YTaO<sub>4</sub> [P-4m2] / DFT-PBE / calculated minimum direct band gap 2.854 eV [experiment: YTaO4 (C2/c): band gap 5.0 eV (transmittance)]
ordered Sn<sub>0.25</sub>Ge<sub>0.75</sub>O<sub>2</sub> [Cmmm], -1.5% uniaxial strain parallel to [001] / DFT-PBE / minimum optical phonon frequency ω<sub>min</sub> at the Γ point (imaginary modes negative) 129.7 cm-1
ordered HfW<sub>0.5</sub>Mo<sub>0.5</sub>O<sub>4</sub> [Cmmm] / PET-OMat-S (machine-learned potential) / volume per atom 12.6 Å^3/atom
Ag<sub>3</sub>Cu<sub>2</sub>NiSn<sub>2</sub> [Pmm2], -1% (010) biaxial strain / DFT (LDA) / volume per atom 15.3 Å^3/atom
LaIn<sub>3</sub> [Pm-3m] / CHGNet 0.3.0 (machine-learned potential) (remark: without LO-TO splitting) / ω<sub>max</sub>(Γ) 71 cm-1
SrAl<sub>2</sub>TiO<sub>6</sub> [R32], external pressure of 6 GPa / GLLB-SC / hole conductivity effective mass (directional harmonic mean) 1.490 m_e
Mg<sub>3</sub>Cu<sub>3</sub>As<sub>4</sub> [P-43m], +1% (001) biaxial strain / PET-OMat-S (machine-learned potential) / energy difference ΔE with respect to the unstrained lattice 0.926 meV atom⁻¹ / average in-plane stress (tensile positive) 0.746 GPa
K<sub>5</sub>Sr<sub>2</sub>Sb<sub>3</sub> [I4/mmm] / MACE-MPA-0 (machine-learned potential) / incompressibility 16 GPa
trigonal Te [P3<sub>2</sub>21] / PBE+D3(BJ) / volume per atom 31.8 Å^3/atom [experiment: volume 34.00 Å³/atom (diffraction)]
LiNbSe3 [R-3c], at 1 GPa / DFT-PBE / density of states N(E) averaged over approximately E<sub>F</sub> ± 0.2 eV 0.164 states/eV per atom
BAl<sub>2</sub>N<sub>3</sub> [I-4m2] / revPBE / volume per atom 9.2 Å^3/atom
MoFeIr<sub>2</sub>B<sub>2</sub> [Pmn2<sub>1</sub>] / DFT-PBEsol / density of states N(E) averaged over approximately E<sub>F</sub> ± 0.4 eV 0.596 states/eV per atom / spin polarization ratio near the Fermi energy -5.58 % / largest local spin magnetic moment μ<sub>spin</sub> 2.170 μ_B
ordered NiSi<sub>0.75</sub>Ge<sub>0.25</sub> [Pm], -2.25% (001) biaxial strain / DFT-PBE / unit-cell edge length a 5.093 Å / cell parameter along the b axis 3.332 Å / unit cell dimension c 5.828 Å / mass density 6.576 g/cm³ / mean nearest-neighbour (NN) spacing 2.290 Å / minimum first-shell coordination distance d<sub>min</sub> of Si 2.268 Å
ordered Hf<sub>0.25</sub>Ti<sub>0.75</sub>N [Cmmm], +1% (100) biaxial strain / DFT-r2SCAN / volume per atom 10.2 Å^3/atom
HgAsNI<sub>2</sub> [Amm2], in the unit cell of HgPNI<sub>2</sub> / HSE06@PBE / calculated bandgap energy 1.89 eV
AgCuAl<sub>4</sub> [P4/mmm] / DFT-r2SCAN / density of states N(E) averaged over approximately E<sub>F</sub> ± 0.2 eV 0.287 states/eV per atom